Crystal  Symmetry  experiment  Functional  E$_{form}$ [eV per atom]
C14 HfMn$_{2}$  P6$_{3}$/mmc, hexagonal  formation enthalpy = -61 kJ/mol (give or take 0.021, by direct synthesis calorimetry)  DFT (PBE)  -0.23
orthorhombic CrVBO₄  Pnma, no. 62  -  r2SCAN meta-GGA  -2.46
intermetallic BaAg$_{2}$  Fd$\bar{3}$m, cubic  -  DFT (PBE)  -0.18
LiPd2Sn  Fm-3m  -  r2SCAN meta-GGA  -0.64
Y2NiIr6  R-3m  -  r2SCAN meta-GGA  -0.59
tetragonal URh₂Si₂  P4/nmm, no. 129  -  r2SCAN meta-GGA  -0.92
LiCo2S2  P-4m2  -  r2SCAN meta-GGA  -0.65
CaBiF6  P42/m  -  DFT (PBEsol)  -2.73